| Formula | Symmetry | Case | Functional | Remark | Result | experimental value |
|---|---|---|---|---|---|---|
| PbFCl-type SrFBr | - | - | vdW-DF-C09 | - | computed lowest direct band-gap energy E_dir 5.367 eV | - |
| tantalum nickel arsenide (TaNiAs) | P6_3/mmc | - | hybrid DFT (HSE06) | - | minimum optical phonon frequency ω_min at the Γ point (imaginary modes negative) 87.43 cm⁻¹ | - |
| intermetallic MgTaIr2 | Fm-3m | - | DFT (LDA) | - | volume 15.0 Å³ per atom | - |
| PbRbCsBrI3 | Imm2 | - | hybrid DFT (HSE06) | doubtful: it includes the strain energy of another functional's geometry | energy relative to the composition-weighted average of Cs2PbBrI3 and Rb2PbBrI3 in their Immm forms 0.668 meV/atom | - |
| indium gallium nitride (InGaN2) | P-4m2 | - | hybrid DFT (HSE06) | - | computed band gap 1.39 eV | In0.5Ga0.5N (alloy, wurtzite, P63mc): band gap 1.75 eV (film, 295 K, optical absorption) |
| intermetallic Ir2ZnAl | I4/mmm | - | DFT (r2SCAN) | - | average DOS within approximately ±0.4 eV of the Fermi level 0.273 states/eV per atom | - |
| CaZn2O3 | P63mc | - | DFT-PBEsol | - | direction-averaged hole mass m_h (harmonic mean) 1.030 m_e; modulus of rigidity (Hill average) 22.83 GPa; Young's modulus (Voigt–Reuss–Hill average) 64.12 GPa; C11 155.7 GPa; C12 89.80 GPa | - |
| zirconium gold nitride (Zr3AuN) | Pm-3m | - | DFT-PBEsol | - | Poisson's ratio (Hill) 0.308; longitudinal sound speed in the polycrystalline material 5.417 km s⁻¹; transverse wave speed c_T in a polycrystalline solid 2.854 km s⁻¹; θ_D from elastic constants 368.3 K | - |
| HgCu2Br2I2 | P1 | - | GFN1-xTB (tight binding) | without LO-TO splitting | highest-frequency Γ mode without LO–TO splitting 187 cm⁻¹ | - |
| CrB-type scandium monosilicide | - | at 2.5 GPa | DFT-PBEsol | without LO-TO splitting | highest-frequency Γ mode without LO–TO splitting 413 cm⁻¹ | - |
| potassium lithium magnesium telluride (KLiMgTe2) | P3m1 | - | LDA+U | - | volume 29.2 Å³ per atom | - |
| GaIn3Se2S2 | R3m | -1.5% uniaxial strain along [11-20] | rVV10 | without LO-TO splitting | highest-frequency Γ mode without LO–TO splitting 273 cm⁻¹ | - |
| magnesium copper selenide (MgCuSe2) | Cm | - | PET-OMat-S (machine-learned potential) | - | E_form -0.61 eV per atom | - |
| lithium silver sulfide (LiAgS) | Cmme | - | hybrid DFT (HSE06) | - | computed band gap 2.72 eV | - |
| intermetallic RuCuAl4 | R-3m | - | MACE-MPA-0 (machine-learned potential) | - | E_form -0.28 eV per atom | - |
| Mg4STe2Se | Pm | - | SevenNet-l3i5 (machine-learned potential) | - | transverse wave speed c_T in a polycrystalline solid 2.288 km s⁻¹; θ_D from elastic constants 246.6 K | - |